DFT results

FeNi4N (space group Cmmm, No. 65) / r²SCAN (remark: the magnetic order is undecided) / site magnetic moment (max.) 3.29 μ_B / μ0M 0.00 T / Fermi-level spin polarization magnitude 0.00 % / lowest energy among non-FM spin configurations, referenced to FM -3 meV per magnetic atom
Fe2CoPd3 (space group P4/mmm, No. 123) / r²SCAN / site magnetic moment (max.) 3.25 μ_B / μ0M 1.29 T / Fermi-level spin polarization magnitude 49 % / lowest energy among non-FM spin configurations, referenced to FM 6 meV per magnetic atom
NiPt7 (space group P-43m, No. 215) / r²SCAN (remark: the magnetic order is undecided) / site magnetic moment (max.) 1.19 μ_B / μ0M 0.22 T / Fermi-level spin polarization magnitude 18 %
CrTaMo2O10 (space group P4/n, No. 85) / r2SCAN+U / site magnetic moment (max.) 2.35 μ_B / μ0M 0.00 T / lowest energy among non-FM spin configurations, referenced to FM -8 meV per magnetic atom
Mn5Ge4O18 (space group C2/m, No. 12) / r²SCAN (remark: the magnetic order is undecided) / site magnetic moment (max.) 2.57 μ_B / μ0M 0.11 T / lowest energy among non-FM spin configurations, referenced to FM -18 meV per magnetic atom
Li7Fe11O20 (space group C2/m, No. 12) / r2SCAN+U (remark: the magnetic order is undecided) / site magnetic moment (max.) 4.00 μ_B / μ0M 0.47 T / lowest energy among non-FM spin configurations, referenced to FM -63 meV per magnetic atom
UTaC2 (space group R-3m) / r²SCAN / site magnetic moment (max.) 1.19 μ_B / μ0M 0.00 T / Fermi-level spin polarization magnitude 0.00 % / lowest energy among non-FM spin configurations, referenced to FM -22 meV per magnetic atom
Mg20Zn7Mn8O35 (space group R-3, No. 148) / r²SCAN (remark: the magnetic order is undecided) / site magnetic moment (max.) 4.16 μ_B / μ0M 0.00 T / lowest energy among non-FM spin configurations, referenced to FM -40 meV per magnetic atom
La23MoO26(O2)11 (space group Pm, No. 6) / r²SCAN (remark: the magnetic order is undecided) / site magnetic moment (max.) 0.42 μ_B / μ0M 0.01 T / lowest energy among non-FM spin configurations, referenced to FM 0.0 meV per magnetic atom
Cu6Al19Se32 (space group Cm, No. 8) / r²SCAN (remark: the magnetic order is undecided) / site magnetic moment (max.) 0.07 μ_B / μ0M 0.00 T / Fermi-level spin polarization magnitude 41 % / lowest energy among non-FM spin configurations, referenced to FM 1 meV per magnetic atom
La8Ni3CoO16 (space group C2/m, No. 12) / r2SCAN+U (remark: the magnetic order is undecided) / site magnetic moment (max.) 2.47 μ_B / μ0M 0.03 T / lowest energy among non-FM spin configurations, referenced to FM -110 meV per magnetic atom
Sr7FeTa4V4O24 (space group P1, No. 1) / r2SCAN+U / site magnetic moment (max.) 3.37 μ_B / μ0M 0.00 T / lowest energy among non-FM spin configurations, referenced to FM -17 meV per magnetic atom
Ce3SiN4 (space group I4/mcm, No. 140) / r²SCAN (remark: the magnetic order is undecided) / site magnetic moment (max.) 0.91 μ_B / μ0M 0.22 T / Fermi-level spin polarization magnitude 80 % / lowest energy among non-FM spin configurations, referenced to FM 0.0 meV per magnetic atom
Zn3Ga3O8 (space group R-3m) / r²SCAN / site magnetic moment (max.) 0.15 μ_B / μ0M 0.08 T
Zn2FeRu(P2O7)2 (space group P-1) / r2SCAN+rVV10 (remark: the magnetic order is undecided) / site magnetic moment (max.) 3.42 μ_B / μ0M 0.19 T / lowest energy among non-FM spin configurations, referenced to FM -1 meV per magnetic atom
CuTa12Mo11O48 (space group Fmm2, No. 42) / r2SCAN+U / site magnetic moment (max.) 1.74 μ_B / μ0M 0.00 T
B20 CoGe (space group P213, No. 198) / r²SCAN (remark: the magnetic order is undecided) / site magnetic moment (max.) 0.50 μ_B / μ0M 0.00 T / Fermi-level spin polarization magnitude 0.00 % / lowest energy among non-FM spin configurations, referenced to FM -3 meV per magnetic atom
MnGaN2 (space group P-4m2, No. 115) / r²SCAN / site magnetic moment (max.) 3.33 μ_B / μ0M 1.00 T / Fermi-level spin polarization magnitude 100 % / lowest energy among non-FM spin configurations, referenced to FM 26 meV per magnetic atom
Mg6OsTe35O78 (space group P1) / r²SCAN (remark: the magnetic order is undecided) / site magnetic moment (max.) 0.87 μ_B / μ0M 0.01 T
Y10HfN12 (space group I4/mmm, No. 139) / r²SCAN (remark: the magnetic order is undecided) / site magnetic moment (max.) 0.08 μ_B / μ0M 0.01 T / Fermi-level spin polarization magnitude 16 %
lenaite (AgFeS2) / r²SCAN / site magnetic moment (max.) 3.39 μ_B / μ0M 0.00 T / lowest energy among non-FM spin configurations, referenced to FM -484 meV per magnetic atom
Co2NbAl (space group P63/mmc, No. 194) / r²SCAN / site magnetic moment (max.) 1.26 μ_B / μ0M 0.00 T / Fermi-level spin polarization magnitude 0.00 % / lowest energy among non-FM spin configurations, referenced to FM -72 meV per magnetic atom; vs measured: Co2NbAl (Fm-3m): saturation moment per atom = 0.338 μB (at 4.2 or 5 K); Co2NbAl (Fm-3m): ordered moment = 0.67 μB (for Co)
Ti4SiBi2 (space group I4/mcm, No. 140) / r²SCAN (remark: the magnetic order is undecided) / site magnetic moment (max.) 0.46 μ_B / μ0M 0.00 T / Fermi-level spin polarization magnitude 0.00 % / lowest energy among non-FM spin configurations, referenced to FM -8 meV per magnetic atom
Ti4Al2Bi (space group P4/nmm, No. 129) / r²SCAN / site magnetic moment (max.) 0.97 μ_B / μ0M 0.00 T / Fermi-level spin polarization magnitude 0.00 % / lowest energy among non-FM spin configurations, referenced to FM -59.8 meV per magnetic atom
Rb7Mo3O13 (space group P-1, No. 2) / r2SCAN+U (remark: the magnetic order is undecided) / site magnetic moment (max.) 0.93 μ_B / μ0M 0.02 T / lowest energy among non-FM spin configurations, referenced to FM 0.0 meV per magnetic atom
Sc5Ni2Sn (space group I4/mcm, No. 140) / r²SCAN (remark: the magnetic order is undecided) / site magnetic moment (max.) 0.09 μ_B / μ0M 0.02 T / Fermi-level spin polarization magnitude 19 %
NiGe2F6 (space group Pa-3, No. 205) / r2SCAN+U / site magnetic moment (max.) 1.76 μ_B / μ0M 0.00 T / lowest energy among non-FM spin configurations, referenced to FM -1 meV per magnetic atom
Pb3Ru3O10 (space group I41/amd, No. 141) / r²SCAN / site magnetic moment (max.) 1.07 μ_B / μ0M 0.00 T / Fermi-level spin polarization magnitude 0.00 %
Co2RhPt2 (space group I4/mmm) / r²SCAN / site magnetic moment (max.) 2.28 μ_B / μ0M 1.03 T / Fermi-level spin polarization magnitude 52 % / lowest energy among non-FM spin configurations, referenced to FM 25.4 meV per magnetic atom
Mn5FeN2 (space group Cmmm, No. 65) / r²SCAN / site magnetic moment (max.) 3.97 μ_B / lowest energy among non-FM spin configurations, referenced to FM -124.8 meV per magnetic atom
LuTh3C4 (space group Cm) / r²SCAN (remark: the magnetic order is undecided) / site magnetic moment (max.) 0.03 μ_B / μ0M 0.03 T / Fermi-level spin polarization magnitude 36 %
Mn2Si (space group C2/m, No. 12) / r²SCAN / site magnetic moment (max.) 3.48 μ_B / μ0M 1.47 T / Fermi-level spin polarization magnitude 19 %